DFT results

Q: What does WC give for orthorhombic PdNiSi2 (Pmc21)?
A: The density of states within about 0.2 eV of the Fermi level is 0.275 states/eV per atom.

Task: estimate the PBE result for C15 NbCo2 (Fd-3m) (-3% biaxial strain in the (001) plane).
Answer: volume 12.3 Å³ per atom
Experimentally, unstrained NbCo2 (Fd-3m) has a volume of 12.95 Å³/atom (diffraction).

Task: estimate the PBE+D3(BJ) result for rhombohedral CdSnS2 (R3m).
Answer: elastic constant C13 16.15 GPa, elastic constant C33 30.60 GPa, elastic constant C44 8.14 GPa and Poisson's ratio (Hill average) 0.332

Q: What does PBE give for Sc2RuFeO6 (R3)?
A: The net magnetic moment is 0.40 μB per atom.

Task: estimate the PBE result for tetragonal YGe2NbO8 (I-4) (remark: without LO-TO splitting).
Answer: highest zone-center phonon frequency 715 cm⁻¹

Q: What does MACE-MPA-0 (machine-learned potential) give for trigonal Be2YNbSi2 (P-3m1) (ε_biax = -1% in the (0001) plane)?
A: The energy relative to the unstrained cell is 2.688 meV/atom and the mean in-plane stress, positive in tension is -2.926 GPa.

Q: What does r2SCAN give for orthorhombic HfZrNbN3 (Imm2) (+1.6% (001) biaxial strain, out-of-plane dimension fixed)?
A: The density of states within about 0.2 eV of the Fermi level is 0.332 states/eV per atom.

Task: estimate the PBE result for SnSi4C5 (I-4m2).
Answer: formation energy 0.01 eV per atom

Q: What does SevenNet-l3i5 (machine-learned potential) give for tetragonal PdCo2Si3 (P4mm) (remark: doubtful: it relaxed to a cell whose proportions differ from the given one's by over 8%)?
A: The formation energy is -0.46 eV per atom.

Task: estimate the GFN1-xTB (tight binding) result for trigonal SiGe (P3m1) (-0.5% uniaxial strain parallel to [1-100]).
Answer: energy relative to the unstrained cell 0.193 meV/atom and uniaxial stress, positive in tension -0.537 GPa

Q: What does LDA give for W3SnS5Se3 (P3m1) (-4.5% uniaxial strain along [11-20])?
A: The density of states within about 0.4 eV of the Fermi level is 0.167 states/eV per atom.

Q: What does LDA give for rock salt lithium chloride (Fm-3m)?
A: The mean electron effective mass is 0.46 electron masses.

Task: estimate the PBEsol result for Tl8C4Te2SeS (R3m) (-1% biaxial strain in the (11-20) plane).
Answer: lattice constant a 4.000 Å, lattice constant c 84.73 Å, density 8.613 g/cm³, mean distance to the nearest neighbour 2.394 Å, shortest distance from S to its first shell of neighbours 2.636 Å and longest distance from S to its first shell of neighbours 2.781 Å

Q: What does r2SCAN give for tetragonal SrSnN2 (P4/nmm) (external pressure of 20 GPa)?
A: The volume is 14.5 Å³ per atom.

Q: What does PBE+D3(BJ) give for monoclinic aluminum trichloride (C2/m) (-0.5% uniaxial strain parallel to [010])?
A: The volume is 22.3 Å³ per atom.
In experiments on unstrained AlCl3 (C2/m), the volume is 22.09 Å³/atom (diffraction).

Q: What does PBE give for an atomically thin sheet of TaSnTe4 (under an in-plane biaxial strain of +2%) (remark: doubtful)?
A: The density of states within about 0.2 eV of the Fermi level is 0.321 states/eV per atom.

Q: What does PET-OMAD-S (machine-learned potential) give for Ni2In-type rubidium sulphide (P63/mmc)?
A: The formation energy is -0.97 eV per atom.
Measurements on Rb2S (Fm-3m) find a formation enthalpy of -83.2 kcal/mol, or -1.2 eV/atom (298 K).

Task: estimate the SevenNet-l3i5+D3(BJ) (machine-learned potential) result for trigonal TiSnSSe3 (P3m1).
Answer: volume 22.6 Å³ per atom

Task: estimate the PBE result for monoclinic CsCrP2Se7 (C2).
Answer: lattice constant a 9.227 Å, lattice constant b 10.30 Å, lattice constant c 7.448 Å, density 3.794 g/cm³, mean distance to the nearest neighbour 2.396 Å and β of the conventional cell 98.41 °

Q: What does MACE-MPA-0 (machine-learned potential) give for TiCuAl (P3m1)?
A: The elastic constant C11 is 118.7 GPa, the elastic constant C12 is 75.68 GPa, the elastic constant C13 is 64.28 GPa, the elastic constant C33 is 182.2 GPa and the elastic constant C44 is 36.31 GPa.

Task: estimate the PBEsol result for BaSrTi2O6 (Pm) (+1.6% biaxial strain in the (100) plane).
Answer: lattice constant a 3.898 Å, lattice constant b 3.994 Å, lattice constant c 8.039 Å, density 5.529 g/cm³, mean distance to the nearest neighbour 2.073 Å and shortest distance from Ti to its first shell of neighbours 1.824 Å

Q: What does PBE+D4 give for γ-silicon nitride (external pressure of 8 GPa) (remark: doubtful)?
A: The hole mass (harmonic mean over directions) is 0.772 m_e.

Task: estimate the PBE+D3(BJ) result for Cd3HgS2Se2 (Pmm2) (+1.5% biaxial strain in the (100) plane, other dimensions held).
Answer: energy relative to the unstrained cell 4.511 meV/atom and mean in-plane stress, positive in tension 1.697 GPa

Task: estimate the PBEsol result for Fe5Ni (P-6m2) (on the lattice of Ru5Ni) (remark: doubtful).
Answer: net magnetic moment 2.00 μB per atom

Q: What does PBE+D3 give for tetragonal AgCuIn2S4 (I-4)?
A: The formation energy is -0.58 eV per atom.

Q: What does MACE-MPA-0 (machine-learned potential) give for Ge4HfSnO8 (P2/m) (remark: doubtful: it relaxed to a cell whose proportions differ from the given one's by over 8%)?
A: The lowest optical phonon at the zone centre (negative if imaginary) is 60.85 cm⁻¹.

Task: estimate the LDA result for cubic Mg4OsN4 (P-43m).
Answer: density of states within about 0.2 eV of the Fermi level 0.839 states/eV per atom

Q: What does r2SCAN give for tetragonal Al5P3As2 (I-4m2) (ε_biax = -0.75% in the (110) plane)?
A: The static dielectric constant is 9.7.

Q: What does PBEsol give for orthorhombic zinc metasilicate (Pbcm)?
A: The theoretical band gap is 3.45 eV.

Task: estimate the PET-OMAD-S (machine-learned potential) result for monoclinic GaAl5As6 (Cm) (+2% uniaxial strain parallel to [100]).
Answer: energy relative to the unstrained cell 2.681 meV/atom and uniaxial stress, positive in tension 1.902 GPa

Task: estimate the PBEsol result for WMoSi4 (C2/m) (-3% biaxial strain in the (001) plane).
Answer: longest distance from Mo to its first shell of neighbours 2.591 Å and strain normal to the (001) plane 1.602 %

Task: estimate the PBEsol result for rhombohedral TiW2NbCo8 (R3m).
Answer: formation energy -0.14 eV per atom